| crystal | symmetry | system | observed | theory | remark | result |
|---|---|---|---|---|---|---|
| tetragonal RhAl₂Cu₂ | P4/m | - | - | HSE | - | electronic density of states near the Fermi level (within about 0.4 eV) 0.235 states/eV per atom |
| orthorhombic CaMn₂NAs | Cmcm | neutral interstitial Ca, 30-site supercell, all Δμ = 0 relative to the elemental phases | - | MS0 | doubtful: it includes the strain energy of another functional's geometry | formation enthalpy 5.13 eV |
| rhombohedral ordered In₀.₂Al₀.₈As₀.₈Sb₀.₂ | R3m | (112̄0) surface plane, t_film = 8.3 Å | - | SG4 | - | electron affinity (EA) 4.07 eV |
| orthorhombic NiSnSb | Pmn2₁ | (010) surface plane, t_film = 10.9 Å | - | HSE | doubtful: it includes the strain energy of another functional's geometry | surface energy γ 1.28 J m⁻² |
| orthorhombic V₁₁Fe | Immm | (001) surface plane, t_film = 6.2 Å | - | HSE | - | calculated bandgap energy 0.00 eV |
| NiCuAl | Cmcm | (001) surface, 7.6 Å film | - | HSE12s | - | electronic density of states near the Fermi level (within about 0.2 eV) 0.313 states/eV per atom |
| monoclinic ordered HfS₁.₅Te₀.₅ | Pm | 2D form, 2-layer | - | HISS+SOC | doubtful: this k-mesh is coarse for a metal | valence band maximum below the vacuum level 5.48 eV |
| 4Hb-TaSe₂ | - | Te-for-Se substitution (site 1 of 2), substitution level 1/24 | - | r²SCAN+D3(BJ) | - | lattice parameter a 3.472 Å; lattice constant c 25.32 Å; average of the 3 shortest interatomic distances from the doping site 2.774 Å; relative change in mean atomic volume 0.872 % |
| hexagonal Nb₄AlSnC₂ | P6̄m2 | Si-for-C substitution, substitution level 1/8 | - | BEEF-vdW | - | substitutional energy 2.74 eV |
| tetragonal KLaFe₂O₆ | P4/mmm | neutral La antisite on the K site, 40-site supercell, all Δμ = 0 relative to the elemental phases | - | GGA-PBEsol | - | formation enthalpy -6.09 eV |
| hexagonal CaY₂Ag₆ | P6/mmm | (101̄0) surface plane, t_film = 21.0 Å | - | LDA | - | calculated bandgap energy 0.00 eV |
| rhombohedral Mn₃WO₆ | R3 | - | a = 5.323, c = 14.059 Å (Ni3TeO6-type, 290 K, hexagonal setting, combined synchrotron X-ray and neutron powder Rietveld refinement) | r²SCAN | - | lattice parameter a 5.284 Å; lattice constant c 14.03 Å |
| tetragonal MoGe₂ | - | (100) surface plane, t_film = 6.6 Å | - | r²SCAN+SOC | - | electronic density of states near the Fermi level (within about 0.2 eV) 0.747 states/eV per atom |
| monoclinic VSbO₅ | C2/c | Sn-for-Sb substitution, substitution level 1/4 | - | r²SCAN | - | substitutional energy 1.34 eV |
| monoclinic ordered Ge₀.₁₂₅Si₀.₈₇₅ | C2/m | neutral Si vacancy (site 4 of 7), germanium-rich, 48 atoms/cell | - | LDA | doubtful: it includes the strain energy of another functional's geometry | formation enthalpy 3.54 eV |
| tetragonal SrMnP | P4/nmm | neutral P antisite on the Mn site, supercell size: 24 atoms | - | SCAN+rVV10 | doubtful | electronic density of states near the Fermi level (within about 0.4 eV) 0.499 states/eV per atom; spin polarization P close to the Fermi level -11.79 %; total magnetic moment per cell 8.634 μB; largest on-site spin moment 3.079 μB |
| orthorhombic Rb₂Zn₃S₄ | Ibam | Sb-for-S substitution, substitution level 1/16 | - | GGA-PBEsol | - | substitutional energy 3.00 eV |
| Heusler NbCo2Al | Fm-3m | Zr substituting for Nb, 1 in 8 | - | r²SCAN | - | substitutional energy -0.17 eV |
| TaGa2Al | I4/mmm | (100) surface, 11.4 Å film | - | r²SCAN | - | electronic density of states near the Fermi level (within about 0.2 eV) 0.364 states/eV per atom |
| tetragonal Ba₃Sr₄ | I4/mmm | - | - | GGA-PBEsol | without LO-TO splitting | highest phonon wavenumber at q = 0 (without LO–TO splitting) 97 cm^-1 |
| orthorhombic BaMgSnAs₂ | Cmc2₁ | (100) surface plane, t_film = 4.5 Å | - | PET-OMat-S (machine-learned potential) | - | surface energy γ 0.39 J m⁻² |
| Ta3WTi2C6 | P-1 | neutral C vacancy (next to 3 Ta and 3 Ti), 24-atom cell, from the pure elements | - | r²SCAN+D3(BJ)-ATM | doubtful: it includes the strain energy of another functional's geometry | formation enthalpy 1.09 eV |
| rhombohedral SnZrO₃ | R3̄ | 2D form, 2-layer | - | r²SCAN | - | valence band maximum below the vacuum level 5.26 eV |
| FeNiSe4 | C2/m | sheet, 2 layers | - | r²SCAN+rVV10 | - | calculated bandgap energy 0.00 eV |
| orthorhombic SbAsTe₃ | Pnma | Bi-for-Te substitution (next to 1 As and 2 Sb), substitution level 1/24 | - | r²SCAN+D3(BJ) | - | substitutional energy 0.71 eV |
| Ti8Ga4CN3 | P-3m1 | - | - | r²SCAN | - | formation energy from the elements -1.23 eV per atom |
| monoclinic V₅Cr₆MoGe₄ | C2 | - | - | r²SCAN | - | mean separation ⟨d⟩ between molybdenum and its 14 closest neighbors 2.717 Å; mean separation ⟨d⟩ between vanadium and its 14 closest neighbors 2.702 Å |
| Nb2VW | P4/mmm | neutral V-on-Nb antisite, 32-atom cell, from the pure elements | - | BEEF-vdW | not the ground state; doubtful: it includes the strain energy of another functional's geometry | formation enthalpy 0.09 eV |
| orthorhombic Ca₂Al₂O₅ | Fmmm | Ge-for-Al substitution (4-fold site), substitution level 1/8 | - | GGA-PBEsol | - | total magnetic moment per cell 1 μB; largest on-site spin moment 0.171 μB |
| monoclinic Ga₃PAs₂ | Pm | neutral As vacancy (site 3 of 4), 24-site supercell, all Δμ = 0 relative to the elemental phases | - | vdW-DF-cx | doubtful: it includes the strain energy of another functional's geometry | formation enthalpy 2.74 eV |
| V5Ge | Cmmm | - | - | GGA-PBEsol | - | electronic density of states near the Fermi level (within about 0.2 eV) 0.911 states/eV per atom; Hill shear modulus 69.33 GPa; modulus of elasticity (Hill average) 186.2 GPa; ν_VRH 0.343; longitudinal wave velocity of the polycrystalline aggregate 6.463 km/s; polycrystalline shear wave velocity 3.159 km/s |
| tetragonal TaNi₆Zn | P4/mmm | W-for-Ta substitution, substitution level 1/4 | - | r²SCAN+rVV10 | doubtful: it includes the strain energy of another functional's geometry | substitutional energy 1.04 eV |